Computed values

Formula  Symmetry  lab value  Theory  Result
BaCaPI  R3m  -  r²SCAN+SOC  spin-splitting energy ΔE (VB) 0.00 meV; conduction band spin-splitting energy 0.00 meV
BaLaCuTe3  P21/m  BaLaCuTe3 (Pnma): volume = 32.60 Å³/atom (diffraction)  r²SCAN+rVV10  mean atomic volume 34.7 A^3/atom
C12H28B10Si2  C2/m  -  r²SCAN+rVV10  splitting of the top two valence bands 0.00 eV
PtInTeO6  P42nm  -  r2SCAN  electron occupation of the 5s subshell per tellurium atom 1.1; E_F-referenced center of mass of the occupied Te 5s partial DOS -10.63 eV; electron occupation of the 5p subshell per tellurium atom 1.4; E_F-referenced center of mass of the occupied Te 5p partial DOS -7.48 eV; electron occupation of the 2p subshell per oxygen atom 4.8; E_F-referenced center of mass of the occupied O 2p partial DOS -4.91 eV